First-principles data

Calculations on Ba2Ir3O8 (C2/m) with r²SCAN+rVV10 yield a bulk modulus of 125 GPa.
Calculations on LuZr2N3 (Immm) with r2SCAN yield a ρ_calc of 8.95 g/cm3, a formation energy with respect to competing phases of 9 meV per atom, a cohesion energy of 7.00 eV atom⁻¹ and a DOS(EF) of 0.25 per eV per atom.
With r2SCAN, we obtain for the (21-31) surface of Mo2AlGe3 (P3_212) a surface energy σ of 1.80 J/m².
Calculations on the (111) surface of Hf8C3N2 (C2/m) with r2SCAN yield a surface energy σ of 2.32 J/m².
With r2SCAN, we obtain for Ni4GeP (Pnma) a formation energy of -0.40 eV atom⁻¹.
With r2SCAN, we obtain for the (210) surface of Sr3MoN4 (Pbca) a surface energy σ of 0.98 J/m².
Calculations on TlSmS2 (R-3m) with r2SCAN yield a formation energy of -1.71 eV atom⁻¹.
With r2SCAN, we obtain for the (011) surface of MnGe2Se4 (Pnma) a surface energy σ of 0.30 J/m².
Calculations on Sb2SiTe4 (R-3m) with r²SCAN+rVV10 (remark: no self-trapped carrier was found) yield a self-trapping energy of the hole polaron of 0.00 eV.
With B3LYP, we obtain for Lu7Bi8ScO32 (I222) a net spin moment of 0.00 μB/atom.
Calculations on the (31-2) surface of ordered Mg0.8Zn0.2O (C2/m) with the study of adsorption in HSE06 (starting from r²SCAN's structures) yield a HSE06 adsorption energy of H2O of -0.49 eV, a HSE06 adsorption energy of NH3 of -0.45 eV and a H2O adsorption energy minus NH3 adsorption energy with the HSE06 hybrid functional of -0.04 eV.
With r2SCAN, we obtain for HgGaAlO4 (Imma) a net spin moment of 0.00 μB/atom.
With r2SCAN, we obtain for NaCl-type barium monotelluride (ISPIN = 1) a cell volume per atom of 44.0 Å^3/atom. As measured, BaTe (Fm-3m) has a volume of 42.62 Å³/atom (diffraction).
With r2SCAN, we obtain for hydrogen at an interstitial site in TbNiZn (P-62m) (remark: 4f moments left out) an interstitial hydrogen binding energy of 0.54 eV, a ΔV on adding one H atom of 3.4 Å3 and a H-induced change in net cell magnetic moment (one atom added) of 0.00 μ_B.
Calculations on Cu2CdSnTe3S (Cm) with HSE06+D3 yield a calculated E_gap of 0.89 eV.
Calculations on the (101) surface of BaLa2ZnO5 (I4/mcm) with r²SCAN+rVV10 yield a surface energy σ of 1.27 J/m².
Calculations on the (100) surface of MgBe2Se3 (Cmc2_1) with band alignment in G0W0 (on r²SCAN's bands) yield a G₀W₀ ionisation potential (IP) of 7.62 eV and an EA (G0W0, most stable surface) of 2.43 eV.
With r2SCAN, we obtain for cubic hafnium(IV) oxide a calculated E_gap of 4.36 eV. As measured, HfO2 (monoclinic, P21/c) has a band gap of 5.54 eV (single crystal, optical measurement quoted from earlier work).
With r2SCAN, we obtain for Ni5Pt6Sn (Immm) a net spin moment of 0.48 μB/atom.
Calculations on Ag2BeSiSe4 (I-4) with HSE06 yield a minimum site-exchange energy of two unlike atoms of 1.11 eV.
With r2SCAN, we obtain for ordered Mg0.25Cd0.75S (Pmn2_1) a ρ_calc of 4.11 g/cm3 and a formation energy with respect to competing phases of 7 meV per atom.
Calculations on a neutral N vacancy in Ti3NbN4 (Pm-3m) (N-rich) with r2SCAN yield a formation energy E_f of 2.53 eV.
With r²SCAN+rVV10, we obtain for Sb16Te3 (R-3m) a formation energy of -0.03 eV atom⁻¹.
Calculations on the (010) surface of Tb(SeO3)Cl (Pnma) with DD-RSH-CAM, as a correction to r²SCAN+rVV10 (remark: 4f levels left out) yield an ionization energy (IE) calculated with the DD-RSH-CAM hybrid functional of 9.38 eV and an E_vac − E_CBM (DD-RSH-CAM) of 1.59 eV.